DFT results

At the SevenNet-l3i5 (machine-learned potential) level, VNiAs (vanadium nickel arsenide) in F-43m (constrained to the VNiSb lattice) shows a bulk modulus B of 96 GPa.
According to PBE+D3(BJ), Ge5S7Se3 in P3m1 has a mean atomic volume of 20.2 Å3/atom.
At the DFT (PBEsol) level, TaNbO5 (tantalum niobium oxide) in P2/m (+3.38% [010]/[100] shear strain) (remark: doubtful) shows a reciprocal of the direction-averaged inverse hole effective mass of 2.019 m0.
At the rVV10 level, cubic KTaO3 (uniaxial strain ε = -3% along [111]) shows a mean atomic volume of 12.9 Å3/atom. Experimentally, unstrained KTaO3 (Pm-3m) has a volume of 12.69 Å³/atom (298 K, diffraction).
According to MACE-MPA-0 (machine-learned potential), Fe2PtNi2 intermetallic in Cm ((001) in-plane biaxial strain of +3%) has a mean atomic volume of 12.7 Å3/atom.
At the hybrid DFT (HSE06) level, ZnGeN2 in P3m1 (constrained to the ZnSiN2 lattice) shows a computed Eg of 0.73 eV. Experiment gives unstrained ZnGeN2 (beta-NaFeO2-type orthorhombic, Pna21) a band gap of 3.4 eV (powder, UV-vis diffuse reflectance).
At the PBEsol+D3(BJ) level, BaN2 (barium nitride) in I4/mmm shows a mean atomic volume of 17.5 Å3/atom. Experiment gives BaN2 (C2/c) a volume of 18.37 Å³/atom (295 K, diffraction).
According to PET-MAD-S 1.6 (machine-learned potential), pyrochlore La2Zr2O7 (uniaxial strain ∥ [001]: +4.5%, transverse dimensions constant) has a strain-induced change in total energy of 22.58 meV per atom and a longitudinal stress in uniaxial tension (+) or compression (−) of 10.87 GPa.
According to HSE06@PBE, a sheet of GeS (+0.5% biaxial strain in its plane) has an E_vac − E_CBM of 2.91 eV.
According to DFT (PBEsol), SiSn in P3m1 has a formation energy per atom of 0.17 eV per atom.
At the rev-vdW-DF2 level, PtPdSe4 in P21/c shows a mean atomic volume of 22.3 Å3/atom.
At the DFT (PBE) level, YAl2N3 (yttrium aluminum nitride) in P-3m1 shows a mean atomic volume of 10.5 Å3/atom.